First-principles data

Calculations on ZrSe2Br2 (space group C2/m) with r2SCAN+rVV10 yield a calculated minimum vertical band gap of 1.482 eV.
With MS0, we obtain for PbSn (space group Pmma) a calculated band gap of 0.00 eV.
Calculations on NbRuMo2 (space group P4/mmm) with hybrid DFT (HSE06) yield a calculated band gap of 0.00 eV.
With RPA@r2SCAN, we obtain for LiCoNiGe (space group F-43m) a formation energy referenced to the Fm-3m phases of LiCo2Ge and LiNi2Ge of -2.780 meV atom⁻¹.
With DFT-PBEsol, we obtain for LaCu2Al3 (space group P6/mmm) a B0 of 99 GPa.
Calculations on MnFeNiGa (space group F-43m) (at 5 GPa) with DFT (r2SCAN) yield a unit cell dimension a of 5.669 Å, a mass density of 8.722 g/cm3, an average nearest-neighbor distance ⟨dNN⟩ of 2.455 Å, a shortest center-to-vertex distance in the Mn coordination polyhedron of 2.455 Å, a longest Mn–X distance (X = first-shell neighbor) of 2.455 Å and a relative volume change of -2.565 %. In experiments on MnFeNiGa (F-43m) at ambient pressure, a = 5.799 Å (powder X-ray diffraction).
With r2SCAN+D3(BJ)-ATM, we obtain for MgTiZnGa (space group Pmmm) an E_form of -0.30 eV per atom.
With DFT (r2SCAN), we obtain for YSc2InN4 (space group I-4m2) (-2.4% isotropic strain within the (001) plane) a cell volume per atom of 12.2 A^3/atom.